Computed values

Crystal; Symmetry; System; expt.; Functional; Remark; Mean electron effective mass [m_e]
HfSn2SiO8; Pmmm; -; -; PBEsol; -; 0.28
36H-SiC; -; under biaxial strain of -2.25% in the (0001) plane; unstrained SiC (α, P63mc): electron mass = 0.6 m_e (averaged effective mass); r2SCAN; -; 0.53
BaNa4As2; #166; under biaxial strain of +3% in the (10-10) plane; -; PBEsol; -; 0.06
Zn7PbO8; #156; -; -; PBEsol; -; 0.64
TaYN2O; #69; lattice parameters set to LaTaN2O values; -; HSE06; doubtful; 0.38
ordered Sc2Te0.5Se2.5; #5; +3.6% [100] uniaxial strain; -; HSE06; doubtful; 1.10
ordered Hg0.2Mg0.8S; #82; -; -; HSE06; -; 0.28
Al2HfF8; #12; lattice parameters set to HfGa2F8 values; -; LDA; doubtful; 2.37
OsIn3; P42/mnm; -; -; r2SCAN; -; 0.58
C12H36Cl12O6S6Tc3; P-1; -; -; rVV10; doubtful; 9.04
NiAs-type MgTe; P63/mmc; -0.5% uniaxial strain along [1-100]; -; GLLB-SC; -; 0.32
ordered Zn0.8Hg0.2Se0.2Te0.8; #1; -; -; MGGAC; -; 0.15
ordered Cd0.125Hg0.375Zn0.5Te; #156; -; -; r2SCAN; -; 0.05
MgGeP2; #122; under biaxial strain of +1% in the (001) plane; -; PBEsol+D3; -; 0.35
PH4Br; #129; -; -; r2SCAN+D3(BJ); -; 0.46
TlC4O2F2; P-1; +0.75% uniaxial strain along [010]; -; r2SCAN; -; 1.15
wurtzite ZnTe; #186; under biaxial strain of -1.6% in the (10-10) plane; unstrained ZnTe (F-43m): electron mass = 0.13 m_e; HSE06; -; 0.15
ordered Tl2CSe0.5S2.5; #5; -; -; GLLB-SC; doubtful; 2.23
KNaBeGeCl6; R3; +2% biaxial strain in the (0001) plane; -; r2SCAN; doubtful; 1.55
SiP2O6F2; #147; -; -; HSE06+D3; -; 0.54
ZnSn3Mg2O6; #6; -; -; rev-vdW-DF2; -; 0.56
GeO2; #12; -; -; r2SCAN+rVV10; -; 0.54
C14H12Cl6Si2; #2; -; -; GLLB-SC; doubtful; 3.78
ordered Ba0.5Sr0.5Se0.75Te0.25; #139; -; -; LDA; -; 0.35